| Compound | Space group | System | experiment | Theory | Remark | Result |
|---|---|---|---|---|---|---|
| BiSbS2 | P3m1 | +3.6% biaxial strain in the (0001) plane | - | PBE+D3(BJ) | - | strain normal to the (0001) plane -4.492 % |
| cubic perovskite cesium lead tribromide | - | uniaxial strain ε = -0.8% along [111] | unstrained CsPbBr3 (Pnma): hole mass 0.24 m_e (single crystal, angle-resolved photoelectron spectroscopy) | PW91 | - | hole mass (harmonic mean over directions) 0.171 m_e; energy relative to the unstrained cell 0.106 meV/atom; uniaxial stress, positive in tension -0.095 GPa |
| cobalt nickel germanide Co4NiGe | P-6m2 | - | - | DFT-r2SCAN | - | volume 11.3 Å³/atom |
| magnesium rhodium phosphide MgRh6P4 | P-6m2 | +1% (0001) biaxial strain | - | DFT (LDA) | - | calculated band gap 0.00 eV |
| cinnabar-type CdTe | P3221 | - | CdTe (F-43m): formation enthalpy -92.5 kJ/mol (single crystal, 298 K) | PBE+D3 | doubtful: it includes the strain energy of another functional's geometry | formation energy -0.35 eV/atom |
| BiS2 | P63/mmc | - | - | PBE+D3(BJ) | - | density of states within about 0.2 eV of the Fermi level 0.839 states/eV per atom; energy relative to the C2/m structure 383.1 meV/atom |
| hafnium tantalum nitride HfTaN2 | P-6m2 | at p = 8 GPa | - | SevenNet-0 (machine-learned potential) | - | lowest optical phonon at the zone centre (negative if imaginary) 105.7 cm⁻¹ |
| cadmium nickel oxide CdNiO2 | R-3m | - | - | DFT-PBEsol | - | lattice constant a 3.120 Å; lattice constant c 15.40 Å; density 7.795 g/cm³; mean distance to the nearest neighbour 2.159 Å |